Si2HCl5 in P21/c, no. 14, under an applied pressure of 1.5 GPa; vdW-DF2; calculated electronic band gap: 4.62 eV
PbCo2Fe in Fm-3m, no. 225; HSE06; calculated electronic band gap: 0.00 eV
PdTlSe in C2/m; HSE06; calculated electronic band gap: 0.00 eV
MoTa7 in I4/mmm, no. 139, +1.5% isotropic strain within the (001) plane; TM; calculated electronic band gap: 0.00 eV
InS in Pnnm, no. 58, shear strain of +3% between the [010] and [001] directions; DD-r2SCANH; calculated electronic band gap: 2.34 eV [measured: unstrained InS (Pnnm): band gap = 1.9 eV (single crystal, 300 K, optical measurements)]
Mg2AuInS4 in I-42m, +3% biaxial strain in the (001) plane; PBEsol; calculated electronic band gap: 1.04 eV
Hf3PN in Cmcm, no. 63; PBEsol; calculated electronic band gap: 0.00 eV
ZnCoSr2O2Se2 in P3m1, no. 156; HSE06; calculated electronic band gap: 2.72 eV
AgAlSe2 in Ama2, on the lattice of AgGaSe2; HSE06; calculated electronic band gap: 0.54 eV [measured: unstrained AgAlSe2 (chalcopyrite, I-42d): band gap = 2.55 eV]
Mn2B in Fddd, +2.4% shear strain between [001] and [100]; AM05; calculated electronic band gap: 0.00 eV [measured: unstrained Mn2B (phase not stated): band gap = 0 eV (a metal, no gap)]
Zr2LaNaO6 in R3, no. 146; HSE06; calculated electronic band gap: 5.53 eV
ZrLiCsF6 in P312, no. 149, (0001) in-plane biaxial strain of +3%, no out-of-plane cell relaxation; GW (G₀W₀@r2SCAN); calculated electronic band gap: 10.72 eV